First-principles data

With r2SCAN meta-GGA, we obtain for a (10-11)-oriented surface of Hf3SiC2 (space group P6_3/mmc) a surface energy of 2.3 J/m2. With r2SCAN meta-GGA, we obtain for the (100) surface of Ba(O2)2 (space group C2/c) a work function of 4.5 eV. Calculations on PtCr7N16 (space group Amm2) with r2SCAN meta-GGA yield a net moment of 0.1 μB/atom. Calculations on Cd3TeS2 (space group Cc) with r2SCAN+rVV10 yield a volume of 28 Å³/atom. With r2SCANh, we obtain for MgZn7Sn16O40 (space group Fmm2) a computed band gap with spin-orbit coupling of 2.67 eV, a density of 6.07 g/cm³ and an energy above competing phases of 84 meV/atom. With r2SCAN+rVV10, we obtain for a (100)-oriented surface of Zr3As (space group P4_2/n) a surface energy of 2.1 J/m2. Calculations on a (111)-oriented surface of Hg2Ru2O7 pyrochlore with r2SCAN+rVV10 yield a surface energy of 1.3 J/m2. Calculations on a (001)-oriented surface of BaRuP (space group P4/nmm) with the study of adsorption in the RPA (on RPBE's orbitals and structures) yield an energy of CO on one atom less that at its best other site, in the RPA of 0.48 eV. With r2SCAN meta-GGA, we obtain for UIrAl (space group P-62m) a bulk modulus of 146 GPa. With the study of doping limits (r2SCAN, against HSE06's band edges), we obtain for Ca2Ti3O8 (space group C2/m) a n-type doping limit below the conduction-band bottom of -0.324 eV and a p-type doping limit above the valence-band top of 1.75 eV. Calculations on 6H-BaRuO3 (space group P63/mmc) with r2SCAN meta-GGA yield a largest atomic moment of 1.15 μB, a magnetisation of 0.35 T, a size of the spin polarisation at Fermi level of 100 % and a lead of parallel spins over the best other order of 15 meV per magnetic atom. In experiments on BaRuO3 (3C cubic perovskite, Pm-3m), the saturation moment per atom is 0.16 μB. Calculations on the (10-10) surface of Zr5Sn4 (space group P63/mcm) with r2SCAN meta-GGA yield a surface energy of 1.4 J/m2.